First-principles data

r²SCAN run on cubic AlCoMnSi (F-43m) finished: average Fermi velocity = 3.504 10⁵ m/s
GGA-PBEsol run on orthorhombic AlMo (Cmmm), uniaxial strain ∥ [100]: +3% finished: lowest q = 0 optical phonon frequency ν_opt (minus sign if imaginary) = 104.1 1/cm
r²SCAN run on smithsonite (ZnCO3) (R-3c), at 15 GPa finished: hole effective mass m_h* harmonically averaged over directions = 1.587 m_e
PET-OMat-S (machine-learned potential) run on hexagonal AlBi3Sc2 (P-6m2) (remark: doubtful: it relaxed to a cell whose proportions differ from the given one's by over 8%) finished: lowest q = 0 optical phonon frequency ν_opt (minus sign if imaginary) = 41.91 1/cm
rSCAN run on trigonal MoNb2 (P-3m1) finished: near-Fermi-level density of states (DOS, window half-width ≈ 0.2 eV) = 0.825 states/eV per atom
rSCAN run on MgSiN2 (R3m) finished: calculated E_gap = 2.15 eV [expt.: MgSiN2 (wurtzite-type superstructure, orthorhombic, Pna21): band gap = 5.6 eV (powder, X-ray absorption and emission spectroscopy)]
LDA run on trigonal CoNi2Sn6 (P-3m1) (remark: doubtful: it includes the strain energy of another functional's geometry) finished: E_form = -0.12 eV per atom
revPBE+SOC run on trigonal Ge2Si3Sn (P3m1) finished: volume per atom = 24.3 Å³ per atom
LDA run on orthorhombic GeSn (Imm2) (remark: doubtful: it includes the strain energy of another functional's geometry) finished: E_form = 0.07 eV per atom
GGA-PBEsol run on CuPt-ordered Ga2AsSb (R3m), +3% uniaxial strain along [0001], other dimensions held (remark: doubtful) finished: near-Fermi-level density of states (DOS, window half-width ≈ 0.2 eV) = 0.030 states/eV per atom
PBE+U run on BaEu2WO6 (R-3) finished: E_form = -2.91 eV per atom
r²SCAN run on BiS3Sb, nanosheet finished: calculated lowest direct band-gap energy E_dir = 1.454 eV
r²SCAN run on monoclinic Hf2Si4TiZr (Pm), +1.6% biaxial strain parallel to (010) finished: unit-cell edge length a = 5.281 Å, length of lattice vector b = 3.695 Å, length of lattice vector c = 6.940 Å, mass per unit volume = 7.460 g/cc, average nearest-neighbour interatomic distance = 2.563 Å, d_min(Si–first shell) = 2.431 Å
r²SCAN run on hexagonal Cl3N3Ni2Sc2 (P-6m2) (remark: doubtful) finished: near-Fermi-level density of states (DOS, window half-width ≈ 0.2 eV) = 0.216 states/eV per atom, degree of spin polarisation around E_F = -10.57 %
GGA-PBE run on orthorhombic C2N3Nb3Ta2 (Amm2), +2% biaxial strain parallel to (001) finished: near-Fermi-level density of states (DOS, window half-width ≈ 0.2 eV) = 0.516 states/eV per atom, total energy per atom referenced to zero strain = 17.75 meV atom⁻¹, average of the two in-plane principal stresses (tension taken as positive) = 12.72 GPa
LDA run on 10H-ZnS (P63mc), +1.6% biaxial strain in the (0001) plane, other dimensions held finished: hole effective mass m_h* harmonically averaged over directions = 0.357 m_e [expt.: unstrained ZnS (phase not stated): hole mass = 0.59 m_e]
r²SCAN run on hexagonal CdNiTi (P-62m) finished: near-Fermi-level density of states (DOS, window half-width ≈ 0.2 eV) = 0.974 states/eV per atom
GLLB-SC run on monoclinic Ge2SeTe (Cm), under biaxial strain of +2% in the (010) plane, other dimensions fixed finished: calculated lowest direct band-gap energy E_dir = 1.166 eV
GGA-PBEsol run on triclinic silica (SiO2) (P1), -3.6% biaxial strain parallel to (001) finished: unit-cell edge length a = 4.761 Å, length of lattice vector b = 6.857 Å, length of lattice vector c = 7.286 Å, mass per unit volume = 2.027 g/cc, average nearest-neighbour interatomic distance = 1.618 Å, d_min(Si–first shell) = 1.606 Å [expt.: unstrained SiO2 (α-tridymite, triclinic (pseudo-orthorhombic), P1): density = 2.281 g/cm³]
GGA-PBEsol run on tetragonal NbO4Zr (P4/mmm) finished: volume per atom = 10.5 Å³ per atom
PET-MAD-S 1.6 (machine-learned potential) run on cubic CsGeH6Na (F-43m) finished: volume per atom = 16.1 Å³ per atom
LDA run on MoO10SiV2, nanosheet, +0.75% in-plane uniaxial strain perpendicular to the shortest lattice vector finished: valence band maximum below the vacuum level = 8.52 eV
LAK run on In2ScAlN4 (Cm) finished: average electron effective mass = 0.22 m_e
r²SCAN run on V4AlSe8 (F-43m) finished: net magnetic moment μ = 0.44 μ_B/atom